DFT results

PET-MAD-S 1.6 (machine-learned potential) run on magnesium zinc selenide MgZnSe2 (P-6m2) finished: energy of formation = -1.03 eV per atom
DD-RSH-CAM run on CaMnF6 (P312) finished: calculated band gap = 9.10 eV
HSE run on Zn3Se2Te (I-4m2), +2% uniaxial strain along [100] finished: volume = 25.2 Å³ per atom
HSE run on strontium manganese iron oxide Sr3MnFeO7 (Cmmm) finished: calculated band gap = 0.00 eV
r²SCAN run on PdNi2BiIn6 (Pm) finished: energy of formation = -0.14 eV per atom
GGA-PBEsol run on β-tungsten diphosphide finished: volume = 14.5 Å³ per atom [observed: volume 14.64 Å³/atom (diffraction)]
rVV10 run on C2As2F12N2Te4 (P21/c), at 8 GPa finished: mean electron mass = 0.58 electron masses
GGA-PBEsol run on barium tin arsenide BaSnAs (P21/m) (remark: doubtful: it relaxed to a cell whose proportions differ from the given one's by over 8%) finished: density of states within about 0.2 eV of the Fermi level = 0.552 states/eV per atom